[LDA+SOC] BSb, two-dimensional crystal: VBM depth below vacuum = 4.7 eV
[WC] Co-Pt-Ni compound CoPtNi [P3m1, trigonal]: calculated E_g = 0.0 eV
[Stillinger-Weber (force field)] ordered Hg0.5Zn0.5Te0.5Se0.5 [R3m, rhombohedral]: V/N = 28 Å^3/atom
[DFT-r2SCAN] cubic SrTiO3 [Pm-3m]: electron effective mass m* = 0.60 m_e; vs lab value: electron mass 1.8 mₑ (roughly, a density-of-states mass, at light doping, below 9 K, from the electronic specific heat, on Nb-doped single crystals)